compound, symmetry, measured, method, average volume per atom [Å³/atom]
tetragonal CaFeO2, #141, CaFeO2 (P4/mmm): volume 12.69 Å³/atom (diffraction), r2SCAN+U, 12.0
orthorhombic Sr3Zr2O5(O2)2, #36, -, r2SCAN+rVV10, 13.3